NiSi4Ta3 (Pm, #6), As on the Si site (As_Si) (next to 2 Ni, 3 Si and 4 Ta), dopant: As, 12.5%; DFT-PBEsol; N(E) within ~0.4 eV of E_F 0.502 states/eV per atom
titania (P3_221, #154); MACE-MPA-0 (machine-learned potential); V/N 20 Å³ per atom; vs measured: TiO2 (P42/mnm): volume 10.41 Å³/atom (diffraction)
(11-20)-oriented In2NP surface (P3m1, #156), film thickness 5.8 Å; PBE+D3 (remark: doubtful: it includes the strain energy of another functional's geometry); specific surface energy 0.7 J/m²
MoNiSi (F-43m), As substituting for Si, 1 in 8; DFT (LDA); N(E) within ~0.4 eV of E_F 1.459 states/eV per atom; M_tot per cell 0.000 Bohr magnetons; largest local spin magnetic moment μ_spin 0.000 Bohr magnetons
Hf4ZrC5 (C2/m); DFT-PBEsol; formation energy from the elements -1.0 eV atom⁻¹
InGa4AlP6 (P1), neutral In interstitial, 24-atom cell, from the pure elements; PET-OMat-S (machine-learned potential); formation energy 2.9 eV
AlIn2N7Sc4 (R3m, #160); DFT-HSE06; computed widest DOS gap near the Fermi level E_F 2.115 eV; computed electronic gap between occupied and empty levels 2.115 eV
GeBi2Se2Te2 (R3m), sheet, 1 layer; DFT (LDA); cleaving energy 0.3 J/m²
(110)-oriented B2ScTa surface (Pmn2_1, #31), film thickness 8.4 Å; rev-vdW-DF2 (remark: doubtful: it includes the strain energy of another functional's geometry); specific surface energy 2.9 J/m²
Ge2Sb2S5 (P-3m1), sheet, 2 layers; HSE06@PBE; CBM depth below vacuum 4.8 eV
Ge4Pd7PtSi4 (Pm, #6); PET-OMat-S (machine-learned potential); V/N 16 Å³ per atom
(001)-oriented Zintl phase sodium thallide surface, film thickness 5.6 Å; DFT-PBEsol; specific surface energy 0.4 J/m²
As4GaIn4P (R3m, #160); DFT-PBEsol; isotropic shear modulus μ (Hill approximation) 28.45 GPa; Young's modulus (Voigt–Reuss–Hill average) 73.60 GPa; c11 101.5 GPa; c12 41.60 GPa; c13 33.60 GPa; c33 114.8 GPa
Ga2In4P3Sb3 (C2, #5); DFT-HSE06; computed bandgap 0.9 eV
CN2Nb2W (Amm2, #38); DFT-PBEsol (remark: without LO-TO splitting); highest phonon wavenumber at q = 0 (without LO–TO splitting) 636 cm^-1
TaTe4V (P2/m, #10), 2D sheet, 1L nanosheet; DFT-PBE; N(E) within ~0.2 eV of E_F 0.476 states/eV per atom; spin polarisation near the Fermi level 14.32 %; largest local spin magnetic moment μ_spin 1.913 Bohr magnetons
(110)-oriented germanium surface (Ia-3, #206), hydrogen-terminated film, 7.3 Å thick; DFT (LDA); E_surf with the bulk solid and H2 molecules as reference states 0.295 J/m²
MnAsS3, sheet; DFT-r2SCAN (remark: not the ground state; doubtful); work function Φ 4.9 eV
C4GeSi3 (P3m1, #156), B on the C site (B_C) (site 4 of 4), site fraction 1/16; DFT-PBE; energy of substitution 1.9 eV
(100)-oriented aluminum antimonide surface (Cmcm, #63), film thickness 5.5 Å; PET-OMat-S (machine-learned potential); specific surface energy 0.2 J/m²
HfTiW4 (F-43m); DFT-PBE; N(E) within ~0.4 eV of E_F 0.487 states/eV per atom
(11-20)-oriented As3Ga2In3Sb2 surface (R3m, #160), film thickness 8.6 Å; DFT-r2SCAN; average nearest-neighbor distance 2.580 angstrom; z_max − z_min of the slab's atomic positions 7.792 angstrom; closest atom–atom distance 2.422 angstrom
(11-20)-oriented copper chromium diselenide surface (R3m, #160), film thickness 5.5 Å; DFT-r2SCAN; N(E) within ~0.2 eV of E_F 0.365 states/eV per atom; spin polarisation near the Fermi level 99.99 %; largest local spin magnetic moment μ_spin 3.414 Bohr magnetons
Nb4P4SSe3 (C2, #5); PET-MAD-S 1.6 (machine-learned potential); V/N 17 Å³ per atom